{"formula": "BaMg2Sb2", "sg": "I4/mmm", "xc": "PET-OMAD-S (machine-learned potential)", "volume per atom [A^3/atom]": 29.8, "measured": "BaMg2Sb2 (P-3m1): volume = 31.92 Å³/atom (diffraction)"}
{"formula": "CsKAuP", "sg": "P21/m", "case": "at 4 GPa", "xc": "DFT (PBEsol)", "volume per atom [A^3/atom]": 26.7}
{"formula": "NiO", "sg": "Cmcm", "xc": "HSEsol", "volume per atom [A^3/atom]": 8.9, "measured": "NiO (Fm-3m): volume = 9.08 Å³/atom (diffraction)"}
{"formula": "HgSb2S4", "sg": "C2/m", "xc": "r²SCAN+rVV10", "volume per atom [A^3/atom]": 25.0}
{"formula": "4H-zinc sulfide", "case": "+2% [11-20] uniaxial strain", "xc": "Stillinger-Weber (force field)", "volume per atom [A^3/atom]": 19.9, "measured": "unstrained ZnS (4-layer polytype, P63mc): volume = 19.81 Å³/atom (diffraction)"}
{"formula": "Mg3BeSe4", "sg": "P-43m", "xc": "DFT (PBEsol)", "volume per atom [A^3/atom]": 23.6}
{"formula": "ordered Cs0.75Rb1.25Se", "sg": "Pm", "xc": "DFT (PBEsol)", "volume per atom [A^3/atom]": 39.9}
{"formula": "Cu3VO3Te", "sg": "R3m", "xc": "LDA+U", "volume per atom [A^3/atom]": 16.1}
{"formula": "Si3C", "sg": "R3m", "case": "at 5 GPa", "xc": "DFT (LDA)", "volume per atom [A^3/atom]": 13.5}
{"formula": "VAu2", "sg": "Immm", "xc": "vdW-DF-cx", "remark": "not the ground state; doubtful: it relaxed to a cell whose proportions differ from the given one's by over 8%", "volume per atom [A^3/atom]": 16.3, "measured": "VAu2 (Cmcm): volume = 15.93 Å³/atom (diffraction)"}
{"formula": "MgAu5Al", "sg": "P4/mmm", "xc": "PET-OMat-S (machine-learned potential)", "volume per atom [A^3/atom]": 18.2}
{"formula": "AgGeTaO5", "sg": "C2/c", "xc": "DFT (r2SCAN)", "volume per atom [A^3/atom]": 13.1}
{"formula": "Ag2CdO4", "sg": "I41/a", "xc": "DFT (PBEsol)", "volume per atom [A^3/atom]": 12.2}
{"formula": "CsAuS2", "sg": "P4/mbm", "xc": "PBEsol+D3(BJ)", "volume per atom [A^3/atom]": 26.7}
{"formula": "TaNb2W2Ru", "sg": "Cmmm", "xc": "r²SCAN+SOC", "volume per atom [A^3/atom]": 16.4}
{"formula": "Pt7Zn", "sg": "Fm-3m", "xc": "HISS", "volume per atom [A^3/atom]": 14.8}